Computed values

formula	symmetry	system	functional	calculated widest gap near the Fermi level [eV]	calculated gap between filled and empty levels [eV]	experiment
ordered InTe0.5Se0.5	-	P_{Te} in a sheet, 11.1% P doping	PBE	0.756	0.128	-
Zr3Si3N8	R3, no. 146	S_{N} (next to 3 Zr), 12.5% S doping	r2SCAN	1.686	0.000	-
potassium strontium arsenide K5Sr2As3	Fmmm, no. 69	-	r²SCAN+D3(BJ)	0.554	0.554	-
thallium indium sulfide-II	R-3m, no. 166	neutral In_{Tl}, 28-atom supercell	HSE06@PBE	0.929	0.929	undoped TlInS2 (layered, C2/c): band gap 2.28 eV (fundamental absorption edge)
ZrO2	Pca21	neutral O vacancy (4-fold site), 24-atom cell	PBEsol	2.278	1.052	undoped ZrO2 (phase not stated): band gap 5.7 eV (approximate)
orthorhombic barium silicide	-	As_{Si} (site 1 of 3), 1 in every 16 substituted	r2SCAN	0.800	0.000	undoped BaSi2 (Pnma): band gap 1.3 eV
In4TeSeS2	-	neutral Te_{S} (site 1 of 2) in a sheet, 32-atom supercell	PBE	1.414	1.414	-
ordered Al0.25In0.75N	P-43m, no. 215	Fe_{Al}, 1 in every 4 substituted	r2SCAN	0.374	0.374	-
Ba2AlTaO6 (barium aluminum tantalate)	P4/mmm, no. 123	neutral O_{i}, 30-atom supercell	LDA	0.297	0.297	-
MgAl2S2Se2	I4_1md, no. 109	neutral Se_{i}, 28-atom supercell	HSE06@PBE	1.847	1.847	-
Si3GeO8	Cmmm	-	PBE+D3	3.867	3.867	-
LiSbS3	R3c, no. 161	-	PBE	0.528	0.528	-
LiScCoH5	P4/nmm	-	r2SCAN	0.458	0.458	-
Sc2H3F3	R32	Cl substituting for F, 1 in 12	PBE	3.224	3.224	-
As2S3 (diarsenic trisulfide)	C2/m, no. 12	neutral Vac_{As} (6-fold site), 30-atom supercell	PBE+D3(BJ)	0.994	0.000	undoped As2S3 (amorphous): optical gap 2.32 eV (300 K, liquid quenched)
LiAgO	P-42m	-	HSE06+D4	1.961	1.961	-
MgPbSSe	R3m, no. 160	As_{S}, 1 in every 7 substituted	PBEsol	0.603	0.000	-
NaNCO	R3m, no. 160	neutral Vac_{Na}, 52-atom supercell	r²SCAN+D4	5.050	0.000	-
potassium tantalum niobium oxide K2TaNbO6	P4/mmm, no. 123	-	PBE	1.588	1.588	KTa0.5Nb0.5O3 (alloy): band gap 3.6 eV
Na3AsSe3	P2_13, no. 198	I_{Se}, 1 in every 12 substituted	PBEsol	0.715	0.294	-
indium gallium aluminum nitride InGaAl2N4	Cm, no. 8	neutral Ga_{In} (site 1 of 2), 32-atom supercell	PBEsol	1.862	1.862	-
LiNbO3-type lithium metatantalate	-	-	B3LYP	5.629	5.629	band gap 4.5 eV (UV absorption edge)
YNbO4 (yttrium orthoniobate)	P2/c, no. 13	Mo_{Nb}, 1 in every 4 substituted	optB88-vdW	2.314	0.195	undoped YNbO4 (monoclinic fergusonite, C2/c): band gap 4.55 eV (powder, UV-vis diffuse reflectance)
magnesium zinc aluminum oxide MgZnAl4O8	F-43m, no. 216	Cl_{O} (next to 3 Al and 1 Mg), 1 in every 16 substituted	LDA	3.948	0.000	-